Calculations on Mg2CdSn5O8 (space group #6) (at a pressure of 4 GPa) with PBE+D3 yield a theoretical bandgap of 0.00 eV.
With PBEsol, we obtain for BaPbZr2O6 (space group #107) (biaxially strained by +1.6% in the (001) plane) a mean atomic volume of 14.9 Å³ per atom.
With r2SCAN, we obtain for LiMnF3 (space group #182) (remark: not the ground state; doubtful: it includes the strain energy of another functional's geometry) an energy relative to the Pccn phase of -2.88 meV per atom.
With PBEsol, we obtain for Li4Na2HgPb (space group #123) (biaxially strained by +0.8% in the (001) plane) a strain component in the direction normal to (001) of -0.543 %.
Calculations on CdHgSSe (space group #156) (ε = +1.5% along [11-20], all other strain components zero) with Stillinger-Weber (force field) (remark: without LO-TO splitting) yield a highest Γ-point phonon frequency of 354 1/cm.
Calculations on MoVS4 (space group #187) (biaxially strained by +2% in the (0001) plane) with LDA yield an average DOS within approximately ±0.2 eV of the Fermi level of 0.448 states/eV per atom, a spin polarization around the Fermi energy of -30.19 % and a max. atomic spin moment m_s of 0.486 μ_B.
Calculations on zinc-blende GaSb (space group F-43m) with PBE (remark: without LO-TO splitting) yield a highest Γ-point phonon frequency of 210 1/cm. Measurements on it find a highest zone-centre phonon of 226 cm⁻¹ (by Raman scattering, on a bulk sample).
With HSE06@PBE, we obtain for InAlO3 (space group #161) a theoretical bandgap of 4.03 eV.